Simulation summary

Sc2Co3Pt (space group R-3m) | LAK | DOS near EF (about ±0.2 eV) 0.452 states/eV per atom | spin polarization near the Fermi level -25.70 % | largest local magnetic moment (spin contribution) 1.745 μB
CsLaIn2I6 (space group R3), +0.8% biaxial strain in the (0001) plane | PET-OMAD-S+D3(BJ) (machine-learned potential) | average volume per atom 43.9 Å^3/atom
Ti3N (space group R-3c) | PBEsol+DMFT | largest long-lived d-shell local moment in the paramagnetic state 0.120 μB | largest instantaneous d-electron local moment 1.601 μB | mass enhancement m*/m 1.224
silver(II) sulfate (space group P-1) | GGA-PBEsol (remark: without LO-TO splitting) | highest Γ-point phonon frequency 1072 cm⁻¹ [measured: AgSO4 (beta, monoclinic CuSO4-related, P21/c): highest zone-centre phonon 1184 cm⁻¹ (powder, Raman spectroscopy)]
HfWMo2Te8 (space group C2) | r2SCAN+rVV10 | DOS near EF (about ±0.4 eV) 0.522 states/eV per atom
Ca2MgAsSb (space group Cmc21), at 2 GPa | HSE | computed Eg^dir 1.772 eV
BaPdCuGa (space group R3m) | HSE (remark: doubtful: it includes the strain energy of another functional's geometry) | ΔHf -0.54 eV/atom
SnGeSi4 (space group P3m1) | PET-OMat-S (machine-learned potential) | ΔHf 0.11 eV/atom